First-principles data

Formula	Space group	Case	Method	Remark	Result	expt.
CoSbS	P2_13, #198	-	DFT (PBEsol)	-	cell volume per atom 16 Å³ per atom	CoSbS (Pmn21): volume 17.15 Å³/atom (diffraction)
NiCoW8Si2	P422, #89	-	revPBE	-	electronic DOS in a window of about ±0.4 eV centered on the Fermi energy 0.549 states/eV per atom	-
MnCa6N5	P6_3/mcm, #193	spin-polarized, FM	DFT (PBEsol)	-	cell length a 6.155 angstrom; lattice constant c 12.20 angstrom; ρ_calc 3.033 g/cm^3; mean NN distance 2.176 angstrom	MnCa6N5 (P63/mcm): a = 6.227, c = 12.312 Å (powder X-ray diffraction)
Mg2STe	P3m1, #156	-	PET-OMat-S (machine-learned potential)	without LO-TO splitting	top zone-centre optical mode 333 cm^-1	-
HfSSe	C2/m	-	PET-OMat-S (machine-learned potential)	doubtful: it includes the strain energy of another functional's geometry	formation energy from the elements -1.4 eV/atom	-
AlB3N4	Imm2	at 1.5 GPa	PBE+D3(BJ)	-	cell length a 2.633 angstrom; b-axis length 12.72 angstrom; lattice constant c 4.699 angstrom; ρ_calc 2.437 g/cm^3; mean NN distance 1.497 angstrom; shortest B nearest-neighbour distance 1.364 angstrom	-
Cu2Ni3Co2	R3m, #160	biaxially strained by -3% in the (0001) plane	PW91	-	total magnetic moment per atom 0.7 Bohr magnetons per atom	-
Al6WTi	P4/mmm, #123	-2.4% biaxial strain parallel to (001), zero out-of-plane strain	PET-OMAD-S (machine-learned potential)	-	lowest Γ-point phonon frequency excluding acoustic modes (imaginary reported as negative) 131.9 cm^-1	-
FeCl2	C2/m, #12	+1.5% strain along the [010] axis, no transverse cell relaxation	DFT (PBEsol)	not the ground state	total magnetic moment per atom 0.0 Bohr magnetons per atom	unstrained FeCl2 (R-3m): saturation moment per atom 1.467 μB (single crystal, in a saturating field, 4.2 K, saturation magnetisation above the metamagnetic transition)
BiMnNa	P4/nmm, #129	biaxially strained by +0.75% in the (110) plane	DFT (PBE)	-	conduction-band effective mass 1.23 mₑ	-
BiSbSeTe2	-	2D sheet, in-plane uniaxial ε = +4.5%, ⊥ shortest lattice translation, other dimensions kept constant	DFT (PBEsol)	-	CBM depth below vacuum 4.9 eV	-
Zn2CdTe3	C222_1, #20	+2.25% biaxial strain parallel to (100), zero out-of-plane strain	HSE06@PBE	-	calculated minimum direct band gap 1.514 eV	-
Co	Fm-3m, #225	-	DFT (PBE)	-	cell volume per atom 11 Å³ per atom	volume 11.13 Å³/atom (291 K, diffraction)
InMgGe	F-43m, #216	-	DFT (PBEsol)	-	⟨ρλ⟩ (orientational average) 8.746 10⁻¹⁶ Ω m²	-
AlGa2InO6	R3, #146	shear strain of +2.25% between the [0001] and [11-20] directions	r2SCAN meta-GGA	-	calculated band gap 3.4 eV	-
CuPt-ordered GaInAs2	R3m, #160	-	SevenNet-0+D3(BJ) (machine-learned potential)	-	formation energy from the elements -0.2 eV/atom	-
CuZnO2	P3m1	-	revPBE	-	formation energy from the elements -0.9 eV/atom	-
cassiterite (SnO2)	-	+1.6% biaxial strain parallel to (001), zero out-of-plane strain	DFT (PBEsol)	-	lowest Γ-point phonon frequency excluding acoustic modes (imaginary reported as negative) 123.3 cm^-1	-
GeSi5	P3m1, #156	at p = 4 GPa	DFT (PBE)	without LO-TO splitting	top zone-centre optical mode 514 cm^-1	-
AlSc3YN5	Imm2, #44	biaxially strained by -1.2% in the (010) plane	r2SCAN meta-GGA	-	longest Y bond length in the first coordination shell 2.354 angstrom; out-of-plane strain normal to (010) 0.774 %	-
Ni3PdSi4	Pm, #6	biaxially strained by +2% in the (001) plane	DFT-LDA	-	cell volume per atom 13 Å³ per atom	-
Fe2NaKF7	Imm2, #44	-	r2SCAN meta-GGA	-	maximum site-projected spin moment 4.170 μB	-
WCu2S2Se2	Fmm2, #42	+0.8% axial strain in the [010] direction	PET-OMat-S+D3(BJ) (machine-learned potential)	-	cell volume per atom 21 Å³ per atom	-
AlGaPAs	P3m1, #156	biaxially strained by -0.5% in the (0001) plane	DFT-LDA	-	conduction-band effective mass 0.31 mₑ	-